First-principles data

crystal  theory  unit-cell parameter a [Å]  cell parameter along the b axis [Å]  c-axis length [Å]  lab value
double perovskite Ca₂CoWO₆  r2SCAN  5.391  5.572  9.367  a = 5.425 Å (powder diffraction, on the paper's own axes)